Calculated properties

| compound | symmetry | system | theory | remark | highest phonon wavenumber at q = 0 (without LO–TO splitting) [cm-1] | experimental value |
|---|---|---|---|---|---|---|
| Heusler TaRu2Al | - | - | PBEsol | without LO-TO splitting | 307 | - |
| KNaBa2Br6 | #146 | biaxially strained by -1.5% in the (0001) plane | PBEsol | without LO-TO splitting | 140 | - |
| LuCu4In | #216 | biaxially strained by +1.2% in the (001) plane | HSE06 | without LO-TO splitting | 259 | - |
| SrMgPt2Al | I-4m2 | on the lattice of CaMgPt2Al | SevenNet-0 (machine-learned potential) | without LO-TO splitting | 308 | - |
| In2GaAlSe4 | #5 | - | r2SCAN | without LO-TO splitting | 362 | - |
| LiAgAl2Se3Te | #1 | - | PBEsol | without LO-TO splitting | 360 | - |
| MgCdZn4O6 | #25 | - | PET-OMat-S+D3(BJ) (machine-learned potential) | without LO-TO splitting | 586 | - |
| LaLu3O6 | #31 | biaxially strained by -1% in the (100) plane | PBEsol | without LO-TO splitting | 595 | - |
| In2AlPSb2 | #8 | 4 GPa | PBEsol | without LO-TO splitting | 441 | - |
| VSTe | #156 | - | HSE06+D3(BJ) | doubtful; without LO-TO splitting | 378 | - |
| Ca3SnSe4 | #65 | - | PET-OMAD-S (machine-learned potential) | without LO-TO splitting | 230 | - |
| Ba2SrNa | Pmmm | - | LDA | without LO-TO splitting | 128 | - |
| MoSSe | Pmn21 | - | rVV10 | without LO-TO splitting | 426 | MoSSe (Janus 2H-type monolayer, P3m1): highest zone-centre phonon 441 cm⁻¹ (monolayer, 298 K, Raman) |
| LuLaC2 | #166 | - | SevenNet-l3i5 (machine-learned potential) | without LO-TO splitting | 473 | - |
| TaNbCo2Si2 | P-4m2 | - | PBEsol | without LO-TO splitting | 378 | - |
| NbAsP | C2/m | - | SevenNet-0 (machine-learned potential) | without LO-TO splitting | 286 | - |
| Cu2CdSnSSe3 | #8 | ε_[010] = +3%, uniaxial | LDA | without LO-TO splitting | 308 | - |
| PbZn4Te2Se3 | Cm | - | PBEsol | without LO-TO splitting | 221 | - |
| HfTa2Pt2S10 | #12 | - | rVV10 | without LO-TO splitting | 356 | - |
| Sc2AuGa3 | #156 | - | r2SCAN | without LO-TO splitting | 246 | - |
| Hg2Mg2Se3Te | #115 | - | PET-MAD-S 1.6 (machine-learned potential) | without LO-TO splitting | 296 | - |
| Al3PAs2 | Imm2 | - | r2SCAN | without LO-TO splitting | 423 | - |
| Nb4CN | #164 | - | PBEsol | without LO-TO splitting | 636 | - |
| Y2In2S | #166 | biaxially strained by -1% in the (0001) plane | PET-MAD-S 1.6 (machine-learned potential) | without LO-TO splitting | 323 | - |